DFT results

HSE06 gives sodium yttrium bismuth oxide (Na5Y3Bi2O10) (C2/m, no. 12) a theoretical band gap of 3.40 eV.

r2SCAN+rVV10 predicts that Zn3O2Te (P1) has a formation energy of -1.22 eV/atom.

r2SCAN+U+rVV10 gives FeNbO2F4 (Cmmm) a density of 3.49 g/cm³ and an energy above competing phases of 167 meV/atom.

r2SCAN predicts that HfFeCo2 (P4/mmm) has a formation energy of -0.16 eV/atom.

r2SCAN predicts that Cr6Ga2GeCN2 (Cmcm, no. 63) has a density of 6.71 g/cm³, an energy above competing phases of 36 meV/atom, a cohesive energy of 4.28 eV/atom and a states at Fermi level of 0.42 per eV per atom.

r2SCAN+U predicts that Na2Fe2Al2Mo3O16 (R3m) has a magnetic moment of 0.00 μB/atom.

r2SCANh gives strontium yttrium titanium oxide (Sr3YTiO6) (R-3c, no. 167) a magnetic moment of 0.00 μB/atom.

G0W0 from HSE06 with spin-orbit coupling predicts that Ba2Sr4Pb2NF (Cmmm, no. 65) (start: HSE06) has a margin of the class by G0W0 of 0.13 eV.

r2SCAN+rVV10 gives ErZrSbO5 (P2_1/c, no. 14) a volume of 13.6 Å³/atom.

r2SCAN predicts that quasi-skutterudite Ca3Rh4Sn13 has a formation energy of -0.49 eV/atom.

r2SCAN predicts that the Cs-Pt-Zn compound Cs2Pt4Zn3 (Ibam, no. 72) has a density of 9.54 g/cm³, an energy above competing phases of 388 meV/atom, a cohesive energy of 3.23 eV/atom and a states at Fermi level of 0.27 per eV per atom.

HSE06 gives Al3BC3 (Pnma, no. 62) a theoretical band gap of 2.55 eV.

r2SCAN+rVV10 gives Cu5SeS4 (P-3m1) a magnetic moment of 0.00 μB/atom.

Measurements on CuF2 (P21/c) find a volume of 11.45 Å³/atom (diffraction). r2SCAN gives CuF2 (I41/amd) a volume of 12.4 Å³/atom.

r2SCAN+DMFT at 600 K with a fixed double counting predicts that ZrTaNb4Mn9Sn5 (I-4, no. 82) (double counting: fixed, bands: r2scan, kelvin: 600) has a magnetic ions' share of the states at the poorer edge of the gap by DMFT, taken as 0 if there is no gap or a wide band sets it of 0.00 %.

r2SCAN predicts that the (001) surface of Zr4V3CrAs4 (P4/mmm) has a surface energy of 1.69 J/m2.